First-principles data

| Formula | Space group | Case | Theory | Remark | Theoretical minimum direct band gap [eV] | measured |
|---|---|---|---|---|---|---|
| WS2 | #194 | two-dimensional crystal, N = 3 layers | rev-vdW-DF2 | - | 1.879 | bulk WS2 (P63/mmc): smallest direct gap 1.97 eV (spectroscopic ellipsometry) |
| ordered HfNCl0.5Br0.5 | #160 | - | PBE+D3(BJ) | - | 2.464 | - |
| (100) ZrO2 surface | #137 | film thickness 5.4 Å | HSE06@PBE | - | 4.429 | ZrO2 (tetragonal, P42/nmc): smallest direct gap 5.87 eV (film, nanostructure, 5 nm layers in Al2O3 nanolaminate, Al2O3 absorption subtracted, optical transmission and reflection) |
| cubic SrF2 | Fm-3m | (111) surface, 6.6 Å film | HSE06@PBE | - | 8.417 | - |
| ordered Sn0.25Ge0.75S0.375Se0.625 | #6 | two-dimensional crystal, N = 2 layers | HSE06@PBE | - | 1.427 | - |
| ordered Cd0.8Zn0.2Te | #44 | - | HSE06@PBE | - | 1.361 | Cd0.8Zn0.2Te (alloy, F-43m): band gap 1.57 eV (300 K, optical transmission cut-on) |
| (001) scheelite-type ZnCaF4 surface | - | film thickness 5.5 Å | HSE06@PBE | - | 7.550 | - |
| GeC | #187 | - | rSCAN | - | 1.750 | - |
| (010) Sc3Y2N5 surface | #71 | film thickness 7.0 Å | PBEsol | doubtful: the gap is so narrow that the bands may be crossed or inverted | 0.113 | - |
| (100) monoclinic GaInO3 surface | - | film thickness 12.7 Å | PBE | - | 1.817 | bulk GaInO3 (β-Ga2O3 type, C2/m): band gap 3.3 eV (approximate) |
| brucite H2MgO2 | P-3m1 | sheet, 2 layers | LDA | - | 3.967 | - |
| (001) aragonite-type PbCO3 surface | - | film thickness 17.1 Å | HSE06@PBE | - | 4.960 | bulk PbCO3 (Pnma): band gap 4.4 eV |
| SiO2 | P21 | - | HSE06@PBE | - | 7.445 | SiO2 (P42/mnm): optical gap 8.75 eV (single crystal, 290 K, optical absorption threshold) |
| (0001) alpha-Ga2O3 surface | #167 | film thickness 4.5 Å | rSCAN | - | 3.030 | bulk Ga2O3 (α (corundum), R-3c): smallest direct gap 5.3 eV |
| In2Al3P5 | Imm2 | (100) surface, 4.0 Å film | HSE06@PBE | - | 2.806 | - |
| 12R-PbI2 | - | two-dimensional crystal, number of layers: 1 | LDA | - | 2.781 | PbI2 (P63mc): optical gap 2.58 eV (nanostructure, 3 layers, 3 nm, 4 K, exciton photoluminescence peak wavelength) |
| ZnSiN2 | #166 | - | RPBE | - | 3.222 | - |
| (110) GeSe2 surface | #122 | film thickness 12.8 Å | PBE | - | 1.460 | bulk GeSe2 (P21/c): band gap 2.74 eV (at an unstated temperature) |
| CdSnO3 | C2/m | - | r2SCAN | - | 1.135 | CdSnO3 (Pnma): band gap 3.0 eV (powder) |
| (001) rock salt SrO surface | - | film thickness 10.3 Å | PBEsol | - | 2.514 | bulk SrO (NaCl structure, Fm-3m): smallest direct gap 5.79 eV (2 K, at X) |
| (100) ordered Ga0.6Al0.4P0.8As0.2 surface | #44 | film thickness 7.9 Å | HSE06@PBE | - | 2.018 | - |
| CuPt-ordered Ga0.5Al0.5As | - | - | HSE06 | - | 1.881 | - |
| (110) β-SiC surface | - | hydrogen-terminated film, 6.2 Å thick | r2SCAN | - | 2.861 | bulk SiC (3C, F-43m): smallest direct gap 6.0 eV (298 K) |
| (010) ordered PbZr0.5Ti0.5O3 surface | #38 | film thickness 12.0 Å | LDA | - | 2.414 | - |